With r2SCAN+D3(BJ)-ATM, we obtain for a Ge atom occupying an Al lattice site (GeAl) in Cs2AgAlCl6 in Fm-3m (1/4 substitution) (remark: doubtful: the moment doesn't fit the electron count, so bands are partly filled on this k-mesh) a theoretical widest gap near the Fermi level of 2.390 eV and a theoretical gap between filled and empty levels of 0.000 eV.
With r2SCAN, we obtain for a neutral Se-site vacancy (VSe) in Cd2SSe in P3m1 (36-atom host supercell) a theoretical widest gap near the Fermi level of 1.600 eV and a theoretical gap between filled and empty levels of 1.600 eV.
Calculations on a neutral Sn-site vacancy (VSn) (site 2 of 2) in Sn3GeO8 in Immm (24-atom host supercell) with PBE0 (remark: doubtful) yield a theoretical widest gap near the Fermi level of 1.948 eV.
With LDA, we obtain for Si2N2O in Cmc21 a theoretical widest gap near the Fermi level of 4.892 eV and a theoretical gap between filled and empty levels of 4.892 eV.
With rVV10, we obtain for H2CoO2 in C2/m a theoretical widest gap near the Fermi level of 0.375 eV and a theoretical gap between filled and empty levels of 0.375 eV.
Calculations on a Se atom occupying a S lattice site (SeS) in CuBiSCl2 in Cmcm (1/6 substitution) with PBEsol+D3(BJ) yield a theoretical widest gap near the Fermi level of 0.640 eV and a theoretical gap between filled and empty levels of 0.640 eV. In experiments on undoped CuBiSCl2 (Cmcm), the band gap is 1.44 eV (polycrystal, optical transmission).
Calculations on a P atom occupying an O lattice site (PO) in calcite-type AlBO3 (4.17% P doping) with HSE06@PBE yield a theoretical widest gap near the Fermi level of 2.249 eV, a theoretical gap between filled and empty levels of 2.212 eV, a net spin moment of the cell of 1 μB and a largest spin moment on one atom of 0.301 μB.
With r2SCAN, we obtain for a neutral Zn-site vacancy (VZn) in zinc-blende ZnS (32-atom host supercell) (remark: doubtful: the moment doesn't fit the electron count, so bands are partly filled on this k-mesh) a theoretical widest gap near the Fermi level of 2.767 eV and a theoretical gap between filled and empty levels of 0.000 eV. When undoped ZnS (zincblende, F-43m) is measured, the band gap is 3.54 eV (300 K, direct).
Calculations on HfZrS4 in P-3m1 with LDA yield a theoretical widest gap near the Fermi level of 0.572 eV and a theoretical gap between filled and empty levels of 0.572 eV.
With rev-vdW-DF2, we obtain for thorite (ThSiO4) a theoretical widest gap near the Fermi level of 4.999 eV and a theoretical gap between filled and empty levels of 4.999 eV.
Calculations on an As atom occupying a Se lattice site (AsSe) (site 4 of 4) in WSSe in Cm (25% As doping) with PBE+D3(BJ) yield a theoretical widest gap near the Fermi level of 0.647 eV and a theoretical gap between filled and empty levels of 0.000 eV. In the lab, WSSe (P3m1) shows an optical gap of 1.84 eV (film, 1 layer, photoluminescence band centre).
With HSEsol, we obtain for GeSiO4 in C222_1 a theoretical widest gap near the Fermi level of 6.268 eV and a theoretical gap between filled and empty levels of 6.268 eV.
With LDA, we obtain for a N atom occupying an O lattice site (NO) (2-fold site) in Li2Si2O5 in Ccc2 (1/20 substitution) a theoretical widest gap near the Fermi level of 4.098 eV and a theoretical gap between filled and empty levels of 0.456 eV.
With PBEsol, we obtain for a neutral N-site vacancy (VN) (next to 1 In and 5 Sc) in YSc3InN5 in Cm (30-atom host supercell) a theoretical widest gap near the Fermi level of 0.402 eV and a theoretical gap between filled and empty levels of 0.000 eV.
Calculations on a P atom occupying a Se lattice site (PSe) (next to 6 Bi) in Bi3InS3Se3 in Cm (1/9 substitution) with HSE06 yield a theoretical widest gap near the Fermi level of 1.056 eV and a theoretical gap between filled and empty levels of 0.000 eV.
Calculations on a neutral C-on-Zr antisite in ZrSiC2 in R3m (under +3.6% of biaxial strain in the (0001) plane (on the ordered crystal's own axes), 28-atom cell) with PBE yield a theoretical widest gap near the Fermi level of 0.286 eV and a theoretical gap between filled and empty levels of 0.240 eV.